Ge9C (R3m), -0.8% uniaxial strain along [0001]
functional: HSE06 hybrid DFT
volume: 20.6 Å³ per atom

BaSrH3Br (C2/m)
functional: r2SCAN meta-GGA
volume: 19.9 Å³ per atom

Ga3 Nb1 (I4/mmm, No. 139), under uniaxial strain of -0.8% in the [001] direction
functional: r2SCAN meta-GGA
volume: 15.6 Å³ per atom
observed: unstrained Ga3 Nb1 (I4/mmm): volume 15.65 Å³/atom (293 K, diffraction)

Co1 Fe7 N2 (I4/mmm, No. 139)
functional: DFT (PBEsol)
remark: doubtful: two programs disagree under PBEsol
volume: 10.0 Å³ per atom

C49 HfSi2 (Cmcm)
functional: r2SCAN+SOC
volume: 16.2 Å³ per atom
observed: volume 16.23 Å³/atom (diffraction)

Hf2 O6 Zr1 (Cm, No. 8)
functional: MACE-MPA-0 (machine-learned potential)
volume: 13.4 Å³ per atom

Ag3 Cl4 Cu1 (I-42m, No. 121)
functional: mBEEF
volume: 26.0 Å³ per atom

Ag1 Cu2 Rh1 (Fm-3m, No. 225)
functional: rev-vdW-DF2
volume: 13.6 Å³ per atom

ZrTi3Ag2Cu2 (I4mm)
functional: EAM (force field)
remark: doubtful: it relaxed to a cell whose proportions differ from the given one's by over 8%
volume: 16.8 Å³ per atom

Al4 O7 Sr1 (C2/c, No. 15)
functional: SevenNet-0 (machine-learned potential)
volume: 13.5 Å³ per atom
observed: volume 13.03 Å³/atom (diffraction)

HfZr3O8 (P1)
functional: r2SCAN meta-GGA
volume: 11.3 Å³ per atom

Au2 Ge1 Te4 Zn1 (I-4, No. 82)
functional: DFT (PBEsol)
volume: 29.3 Å³ per atom